Simulation summary

Ce3 Li1 O16 P4 (P1) by r2SCAN+U -> volume 12.5 Å³/atom
Ac1 Pu1 S4 Tl2 (P2/m) by r2SCAN+rVV10 -> volume 28.9 Å³/atom
Ge13 Pt4 Y3 (R3c) by DFT (r2SCAN) -> volume 18.5 Å³/atom
Sc5In2Si2 (Cmce) by DFT (r2SCAN) -> volume 21.3 Å³/atom
Be1 H5 Rb3 (I4/mcm) by DFT (r2SCAN) -> volume 18.4 Å³/atom
BaSrZrNbO6 (F-43m) by DFT (r2SCAN) -> volume 14.0 Å³/atom
Au2 In4 Nd1 (Pnma) by DFT (r2SCAN) -> volume 23.1 Å³/atom; vs experimental value: volume 22.45 Å³/atom (293 K, diffraction)
Mg1 Pd2 Sn1 (Fm-3m) by DFT (r2SCAN) -> volume 16.7 Å³/atom
Fe1 In3 Na4 O8 (R-3m) by r2SCAN+U -> volume 11.9 Å³/atom
NaEuTiNbO6F (Imma) by DFT (r2SCAN) -> volume 12.3 Å³/atom
Br8 Cr1 Cs1 Sn2 (P-1) by r2SCAN+U+rVV10 -> volume 33.0 Å³/atom
Hf3 Ir2 Mn1 (P4/mmm) by DFT (r2SCAN) -> volume 16.8 Å³/atom